DFT results

Within SevenNet-l3i5 (machine-learned potential), Al3Cu3Co2 in P-6m2 is found to have an average volume per atom of 13 A^3/atom.
Within PET-OMat-S (machine-learned potential), Al6Ga in C2/m is found to have an average volume per atom of 17 A^3/atom.
Within DFT (PBEsol), ZrVSiN in R3m is found to have an electronic density of states near the Fermi level (within about 0.2 eV) of 0.625 states/eV per atom and a mean magnitude of the group velocity on the Fermi surface of 3.319 10⁵ m/s.
As measured, unstrained SiC (3-layer polytype, F-43m) has a highest zone-centre phonon of 795 cm⁻¹ (Raman). Within DFT (PBE), 2H-carborundum (+0.75% biaxial strain in the (0001) plane) (remark: without LO-TO splitting) is found to have a top zone-centre optical mode of 816 cm-1.
ScTaO4 in P-4m2 (at 1.5 GPa) was studied in DFT (PBEsol), where its computed energy gap equals 2.5 eV.
Within DFT (PBEsol), Sb2Ga2PAs3 in R3m is found to have a density of 5.050 g/cm^3, an average distance from each atom to its closest neighbor of 2.519 Å, a lattice constant a of 3.951 Å, a unit cell dimension c of 46.60 Å and a ⟨d⟩ from the Sb site to its 4 NNs of 2.785 Å.
In experiments on unstrained SnCu3 (Pmmn), the volume is 14.05 Å³/atom (diffraction). ε-SnCu3 in Pmmn (-1% uniaxial strain along [001]) was studied in BLYP, where its average volume per atom equals 16 A^3/atom.
Ni2PAs in Amm2 (Amm2 order with 61% unlike pairs) was studied in DFT (PBE), where its electronic density of states near the Fermi level (within about 0.4 eV) equals 0.577 states/eV per atom and its total energy with respect to the Amm2 configuration with 39% unlike-atom pairs equals 21.66 meV per atom.
Within r2SCAN+D3(BJ), Pt5SSe6Te3 in P3m1 (+1% biaxial strain in the (0001) plane, other dimensions held) is found to have an electronic density of states near the Fermi level (within about 0.4 eV) of 0.316 states/eV per atom, a strain energy per atom of 2.973 meV per atom and a mean in-plane stress (negative in compression) of 2.170 GPa.
Mo2Se3Te in P3m1 (P3m1 order with 24% unlike pairs) was studied in SevenNet-0+D3(BJ) (machine-learned potential), where its total energy with respect to the P3m1 configuration with 6% unlike-atom pairs equals -0.001 meV per atom.
SnTiMn2O6 in R3 was studied in PBE+U, where its total magnetic moment per atom equals 0.0 μ_B/atom.
Within MACE-MPA-0 (machine-learned potential), Ba3PbTa2O9 in P63/mmc is found to have an average volume per atom of 17 A^3/atom.
Ga2Ni3Ti3B in Amm2 was studied in PET-OMat-S (machine-learned potential), where its formation enthalpy equals -0.3 eV atom⁻¹.
Within DFT (PBE), NiPdGeSi in Pmc21 (remark: doubtful: it includes the strain energy of another functional's geometry) is found to have a formation enthalpy of -0.4 eV atom⁻¹.
SnAuCuPd in Pmm2 (-1.2% biaxial strain in the (100) plane) was studied in DFT (r2SCAN), where its average volume per atom equals 16 A^3/atom.
Within DFT (PBEsol), In2PAs in P3m1 is found to have an average volume per atom of 27 A^3/atom.
Within r2SCAN+D3(BJ), BAl3P2As2 in P3m1 is found to have a formation enthalpy of -0.4 eV atom⁻¹.
Within SevenNet-0 (machine-learned potential), Ni3PdCo3Fe in P-4m2 is found to have an average volume per atom of 11 A^3/atom.
Within DFT (PBEsol), VRb2PAs in Immm (at 1.5 GPa) is found to have a d_max from V to its first coordination shell of 2.422 Å and a ΔV/V of -5.173 %.
Ti2Ta4C3N3 in P-62m was studied in DFT (PBEsol), where its computed energy gap equals 0.0 eV.
Within PET-OMat-S (machine-learned potential), Bi2Na2S3Te in Cm (+1.6% uniaxial strain along [100]) is found to have an average volume per atom of 27 A^3/atom.
Within DFT (PBEsol), AlInTi4N2 in P-6m2 (-1.2% biaxial strain in the (11-20) plane) is found to have an electronic density of states near the Fermi level (within about 0.2 eV) of 0.475 states/eV per atom, a strain energy per atom of 4.331 meV per atom and a mean in-plane stress (negative in compression) of -4.219 GPa.
When SiO2 (P41212) is measured, the volume is 14.11 Å³/atom (10 K, diffraction). Within BKS (force field), alpha-cristobalite silicon(IV) oxide is found to have an average volume per atom of 13 A^3/atom.
V5CN4 in R-3m (-2% biaxial strain in the (11-20) plane) was studied in DFT (r2SCAN), where its unit cell dimension c equals 34.89 Å, its density equals 6.320 g/cm^3, its average distance from each atom to its closest neighbor equals 2.004 Å, its smallest first-neighbour distance of nitrogen equals 2.004 Å, its d_max from N to its first coordination shell equals 2.110 Å and its εzz (z normal to the (11-20) plane) equals 1.663 %.
Hg4Ni in Im-3m (at 3 GPa) was studied in PET-OMat-S (machine-learned potential), where its average volume per atom equals 23 A^3/atom.
AlCoMnTa in F-43m was studied in DFT (r2SCAN), where its hole effective mass (harmonic mean over directions) equals 0.659 m_e.
A sheet of GeSc2SeTe3 was studied in DFT (PBEsol), where its mean 2D Young's modulus equals 105.1 N/m.
MoSeTe in P3m1 (+1.5% shear strain between [11-20] and [0001]) was studied in rev-vdW-DF2, where its strain energy per atom equals 0.294 meV per atom and its σ_shear equals 0.262 GPa.
Ga2Zn3Pt3 in Pm was studied in PET-OMat-S (machine-learned potential), where its bulk modulus K equals 122 GPa.
HfAl2SnO6 in R3 was studied in MACE-MPA-0 (machine-learned potential), where its bulk modulus K equals 159 GPa.
B2NAs in P-6m2 was studied in rev-vdW-DF2, where its density equals 3.420 g/cm^3, its average distance from each atom to its closest neighbor equals 1.764 Å, its lattice constant a equals 3.055 Å and its ⟨d⟩ from the As site to its 3 NNs equals 1.764 Å.
AlGa2ScO6 in R3 was studied in DFT (PBE), where its formation enthalpy equals -2.5 eV atom⁻¹.